Volume: theory against experiment

### schmitterite (UTeO5)
| source | value | notes |
|---|---|---|
| HSE06+D3 | 14.87 Å³/atom | calculated |
| r2SCAN+D4 | 15.06 Å³/atom | calculated |
| r2SCAN+rVV10 | 14.82 Å³/atom | calculated |
| measured | 15.30 Å³/atom | diffraction |

### cubic K2NiFe(CN)6
| source | value | notes |
|---|---|---|
| r2SCAN meta-GGA | 16.38 Å³/atom | calculated |
| measured | 15.44 Å³/atom | diffraction |

### BaAg2MnV2O8 (P-3)
| source | value | notes |
|---|---|---|
| r2SCAN+rVV10 | 13.57 Å³/atom | calculated |
| HSE06+D3 | 13.56 Å³/atom | calculated |
| r2SCAN+U | 13.92 Å³/atom | calculated |
| measured | 13.95 Å³/atom | diffraction |

### Gd2Co7 (R-3m)
| source | value | notes |
|---|---|---|
| r2SCAN meta-GGA | 14.53 Å³/atom | calculated |
| measured | 14.70 Å³/atom | diffraction |